Simulation summary

We ran r2SCAN+U with independent particles and HSE06's gap on PtVO4 (I41md, no. 109) (gap: HSE06, wavelength: 589, thickness: 500) and found that its optical absorption coefficient α at 589 nm is 0.00 per μm, its maximum theoretical power conversion efficiency (PCE) of a solar absorber layer 500 nm thick is 14.5 % and its independent-particle electronic dielectric constant is 8.49. When hexagonal lanthanum oxysulfide (P-3m1, no. 164) is calculated with AMSET without the carriers' screening of phonons (r2SCAN's bands fitted to HSE06's, with spin-orbit coupling), the p-type carrier mobility at 900 K computed with AMSET is 1 cm2/V·s, the (S²σ)_max for hole doping (AMSET, T = 900 K) is 3.4 μW/(cm K²), the AMSET-predicted Seebeck coefficient α at nh = 10¹⁹ cm⁻³ and T = 900 K is 524 μV/K, the ZT_max (p-type, T = 900 K, κph assumed) is 0.26, the μh (AMSET, 900 K, second-best axis) is 1 cm2/V·s and the polar optical phonon scattering rate of holes in the pure crystal at 900 K is 754.2 per ps. When BiCuP2Se6 (R-3) (gap: HSE06, wavelength: 589, thickness: 500) is calculated with r2SCAN+rVV10, the calculated Kane parameter Ep for the transition across the lowest direct bandgap is 0.00 eV. We ran r2SCAN+rVV10 on Sc7Ga2Te2 (Imm2) and found that its volume per atom is 23 Å³ per atom. We ran strained cells' stresses (r2SCAN) on AgAlTe2 (I-42d) (temperature: 600, bands: hse06, carriers: electrons, doping: 19) and found that its longitudinal (P-wave) modulus fed into AMSET is 70 GPa. We ran Boltzmann equation in r2SCAN on MgZn2O3 (Cmc21, no. 36) and found that its proportion of κL due to wave-like phonon tunnelling at 300 K (Boltzmann equation, r2SCAN) is 0.79 %, its ratio of maximum to minimum directional lattice thermal conductivity at 300 K from the Boltzmann transport equation with the r2SCAN functional is 1.25, its smallest principal value of the lattice thermal conductivity tensor at 300 K from the Boltzmann transport equation with r²SCAN is 23.73 W/(m K), its mean phonon Γ/ω at 300 K (r2SCAN BTE) is 0.94 % and its directionally averaged lattice thermal conductivity κL at 300 K from the r2SCAN phonon BTE is 26.00 W/(m K). When ZrTaOs (P4/nmm, no. 129) is calculated with DFT-r2SCAN, the rigidity modulus is 100 GPa and the E-modulus is 257 GPa. We ran r2SCAN+U on CaCu2Sc2O6 (I4/mmm, no. 139) and found that its formation energy per atom is -2.4 eV atom⁻¹. We ran DFT-r2SCAN on the (11-2) surface of HfTi2O6 (C2/m) (remark: perhaps lowered by a distortion) and found that its E_surf is 1.0 J/m2. We ran DFT-PBEsol on Ag3ZnIn (P213, no. 198) and found that its bulk modulus is 98 GPa. When the (0001) surface of Sr2AgIn3 (P3m1) is calculated with DFT-r2SCAN, the E_surf is 0.6 J/m2. When ZnBeTe2 (I-42d) is calculated with r2SCAN with independent particles and HSE06's gap, the variation of the optical absorption onset with polarisation is 0.06 eV, the independent-particle electronic dielectric constant is 7.25, the maximum theoretical power conversion efficiency (PCE) of a solar absorber layer 500 nm thick is 1.0 % and the optical absorption coefficient α at 589 nm is 0.00 per μm. We ran DFT-r2SCAN on tetragonal thallium indium ditelluride (I4/mcm, no. 140) and found that its formation energy per atom is -0.5 eV atom⁻¹. When KInTe2 (I4/mcm, no. 140) is calculated with r2SCAN+rVV10, the hole effective mass in the lightest direction is 0.56 m_e, the hole effective mass in the heaviest direction is 1.23 m_e, the hole DOS mass is 1.91 m_e, the splitting between the top two valence bands at the VBM is 0.39 eV, the closest approach in energy of the top valence band to the next lower band around the VBM is 0.09 eV and the absolute VBM offset between spin channels is 0.00 eV. When Hf4C3N (C2/m, no. 12) is calculated with DFT-r2SCAN, the bulk resistivity at room temperature is 11 μΩ-cm. In the lab, NbNiAs2 (Pnma) shows a volume of 15.42 Å³/atom (diffraction). When NbNiAs2 (Pnma, no. 62) is calculated with DFT-r2SCAN, the volume per atom is 15 Å³ per atom.